Sr2Cr3As2O2 (I-4m2) / DFT-r2SCAN / volume 17.0 Å³ per atom
Sc₃Sb₂S (Immm, No. 71), at the lattice parameters of Sc₃As₂S / DFT-r2SCAN / mean distance to the nearest neighbour 2.627 Å / mean distance from the Sb site to its 6 nearest neighbours 2.753 Å
YRu₂SiP (I4mm, No. 107) / TM / volume 15.8 Å³ per atom
RbCdSbBr₂Cl₄ (C2, No. 5) / DFT-PBEsol / transverse speed of sound in a polycrystal 1.148 km/s / elastic Debye temperature 118.8 K
TiSiC₂ (P3m1, No. 156), at p = 12 GPa / DFT-r2SCAN / change in volume -5.825 %
ScZrN (P6̄m2, No. 187) / PET-MAD-S 1.6 (machine-learned potential) / elastic constant C44 56.03 GPa / Poisson's ratio (Hill average) 0.228 / longitudinal speed of sound in a polycrystal 6.597 km/s / transverse speed of sound in a polycrystal 3.918 km/s / elastic Debye temperature 514.7 K
Lu₃HfPd₄ (Cm, No. 8), uniaxial ε_[001] = +1.6%, ε⊥ = 0 / PET-OMat-S (machine-learned potential) / lowest optical phonon at the zone centre (negative if imaginary) 49.17 cm⁻¹
Zn2SCl2 (P-3m1) / HSE06+D3 / lowest optical phonon at the zone centre (negative if imaginary) 72.12 cm⁻¹
Na₂Ag₂Br₃I (P4/mmm, No. 123) / SG4 (remark: doubtful: the cell and its end members may not have kept one structure) / energy of mixing from Na4Br3I and Ag4Br3I in the Pm-3m structure 29.84 meV/atom
YSeCl (F4̄3m, No. 216) / DFT-r2SCAN / volume 25.6 Å³ per atom
NiAs-type IrSn (P63/mmc) / DFT (LDA) (remark: without LO-TO splitting) / top optical phonon 179 cm⁻¹
Zr₂Pt₂AlSb (I4̄2d, No. 122), at the lattice parameters of Zr₂Ni₂AlSb / DSH / computed smallest direct gap 1.438 eV
tetragonal BaO2 (I4/mmm), +1.5% uniaxial strain along [001] / DFT-r2SCAN (remark: doubtful: two programs disagree under PBEsol) / lattice constant c 6.961 Å / shortest distance from Ba to its first shell of neighbours 2.738 Å [expt.: unstrained BaO2 (I4/mmm): a = 3.811, c = 6.822 Å (diffraction)]
NbV₂CN₂ (Amm2, No. 38) / DFT (LDA) (remark: doubtful: it includes the strain energy of another functional's geometry) / energy of formation -1.23 eV per atom
W₂NbC₂Si (Amm2, No. 38) / DFT-PBEsol / density of states within about 0.2 eV of the Fermi level 0.420 states/eV per atom / shear modulus (Hill average) 88.58 GPa / Young's modulus (Hill average) 239.8 GPa / Drude plasma energy (mean over directions) 3.347 eV / resistivity times mean free path, ρλ (mean over directions) 17.03 10⁻¹⁶ Ω m² / Poisson's ratio (Hill average) 0.354
Sc₃CuO₆ (P1̄, No. 2), under biaxial strain of +3% in the (010) plane, other dimensions fixed / DFT-PBEsol (remark: without LO-TO splitting) / top optical phonon 631 cm⁻¹